Benchmark for YAg2In (Fm-3m)

Lattice constant a: calculated: r²SCAN 6.953 Å; PBEsol 6.878 Å | experiment: 6.914 Å (diffraction)
Volume: calculated: HSE06 21.22 Å³/atom; LDA+U 19.63 Å³/atom; r²SCAN+SOC 20.98 Å³/atom; r²SCAN 21 Å³/atom; PBE 21.52 Å³/atom; PET-OMat-S (machine-learned potential) 21.42 Å³/atom; r²SCAN+rVV10 20.66 Å³/atom; PBEsol 20.33 Å³/atom; PET-OMAD-S (machine-learned potential) 20.32 Å³/atom; HISS 21.16 Å³/atom; AM05 20.42 Å³/atom; LDA 19.59 Å³/atom; SevenNet-l3i5 (machine-learned potential) 21.6 Å³/atom; TM 20.5 Å³/atom | experiment: 20.66 Å³/atom (diffraction)